DFT results

In experiments on Al0.5In0.5P (alloy, F-43m), the smallest direct gap is 2.69 eV (film, 5 K). tetragonal InAlP$_{2}$ (P$\bar{4}$m2) (+1% uniaxial strain along [001]) was studied in PBE0@PBE, where its calculated smallest valence-to-conduction band gap at the same k-point equals 3.174 eV.
Within optB88-vdW, YCl3 (R-3) (at 1 GPa) is found to have a calculated smallest valence-to-conduction band gap at the same k-point of 4.603 eV.
Within LAK, orthorhombic TiSnS$_{4}$ (Imma) (+1% uniaxial strain along [010]) is found to have a calculated smallest valence-to-conduction band gap at the same k-point of 0.402 eV.
rhombohedral MgHgS$_{2}$ (R3m) (-2.4% uniaxial strain along [11-20], other dimensions held) was studied in HSE06@PBE, where its calculated smallest valence-to-conduction band gap at the same k-point equals 1.794 eV.